Simulation summary

boron nitride [P-6m2, hexagonal], [1-100] axis strained uniaxially by -3%; rev-vdW-DF2; volume 8.6 Å³/atom; vs lab value: unstrained BN (F-43m): volume 5.91 Å³/atom (diffraction)
ordered Sb2Se2Te0.5S0.5 [P2/m, monoclinic], (001)-plane biaxial strain: -1.5%; vdW-DF2; volume 31.0 Å³/atom
Al4Li3Sr2Si [P-4m2, tetragonal]; DFT-r2SCAN; volume 21.8 Å³/atom
lead metatantalate [C2/m, monoclinic]; vdW-DF2; volume 16.0 Å³/atom
ordered AgInSe0.5S1.5 [Pm, monoclinic]; PET-OMat-S (machine-learned potential); volume 26.6 Å³/atom
Hg6S5Se [Pmm2, orthorhombic]; PBEsol+U; volume 26.1 Å³/atom
LaCoNiAs2 [I-4m2], -2% uniaxial strain along [001]; rMS-RPBEl (remark: doubtful: it relaxed to a cell whose proportions differ from the given one's by over 8%); volume 17.3 Å³/atom
Pb2MgI6 [C2/m, monoclinic], [010] axis strained uniaxially by -3%; optB88-vdW; volume 40.7 Å³/atom
TaLaBa2O6 [C2/m, monoclinic], (001)-plane biaxial strain: -2%; DFT-PBEsol; volume 15.5 Å³/atom
SnHf2 [Cmmm, orthorhombic], (100)-plane biaxial strain: +1%; r2SCAN+rVV10; volume 21.4 Å³/atom
Ag2SrGeS3Se [P1, triclinic]; DFT-r2SCAN; volume 23.4 Å³/atom
ordered Cd0.125Zn0.875S [P3m1, trigonal]; PET-MAD-S 1.6+D3(BJ) (machine-learned potential); volume 19.9 Å³/atom